First-principles data

With r²SCAN, we obtain for Ti4FeS8 (C2/m) (at 5 GPa) a cell volume per atom of 16 Å³ per atom. Measurements on Ti4FeS8 (C2/m) at ambient pressure find a volume of 17.82 Å³/atom (diffraction).